| compound | symmetry | system | functional | remark | mean atomic volume [Å³ per atom] | experiment |
|---|---|---|---|---|---|---|
| L11 NiCu | R-3m | - | PBE | - | 11.4 | - |
| kesterite SnZnCu2Se4 | - | ε_[001] = -1.5%, uniaxial | PBE | - | 23.9 | unstrained SnZnCu2Se4 (I-42m): volume = 22.93 Å³/atom (diffraction) |
| tetragonal VBiO4 | P4/nbm, no. 125 | ε_[100] = +1.6%, uniaxial | PBEsol | - | 12.5 | unstrained VBiO4 (Pbcn): volume = 13.46 Å³/atom (diffraction) |
| trigonal ordered W0.5Mo0.5SSe | P3m1, no. 156 | - | PET-MAD-S 1.6+D3(BJ) (machine-learned potential) | - | 19.2 | - |
| antifluorite Ag2Te | Fm-3m, no. 225 | - | PBE | - | 25.4 | Ag2Te (P21/c): volume = 22.61 Å³/atom (diffraction) |
| GaNb2C MAX phase | P63/mmc, no. 194 | - | r2SCAN | - | 14.4 | - |
| rhombohedral ordered Si0.5Sn0.5 | R3m, no. 160 | - | r2SCAN | - | 27.1 | - |
| orthorhombic ordered ZnSe0.2Te0.8 | Imm2, no. 44 | biaxial ε_∥ = +1.5%, (001) plane | r2SCAN | - | 27.7 | - |
| B20 MnSi | P213 | -2.25% biaxial strain in the (001) plane | PET-OMat-S (machine-learned potential) | - | 11.2 | unstrained MnSi (P213): volume = 11.84 Å³/atom (diffraction) |
| tetragonal TiO2 | P42/nmc, no. 137 | - | PBEsol | - | 9.7 | TiO2 (P42/mnm): volume = 10.40 Å³/atom (diffraction) |
| Ta2W3 | Fmmm | -2% uniaxial strain along [100] | EAM (force field) | - | 16.5 | - |
| orthorhombic VTiW2O8 | Immm, no. 71 | biaxial ε_∥ = -2.4%, (001) plane | PET-OMat-S (machine-learned potential) | not the ground state; doubtful: it relaxed to a cell whose proportions differ from the given one's by over 8% | 11.1 | - |
| monoclinic Bi3Sb5 | Cm, no. 8 | ordering with Cm symmetry, 42% of pairs unlike | SevenNet-l3i5 (machine-learned potential) | - | 34.1 | - |
| monoclinic ordered Ta0.25Nb0.75P | C2, no. 5 | - | PBEsol | - | 15.5 | - |
| trigonal ordered CdS0.5Se0.5 | P3m1, no. 156 | - | PET-OMat-S (machine-learned potential) | - | 28.0 | - |
| BaZnBiF | P4/nmm | - | PBE | - | 25.8 | - |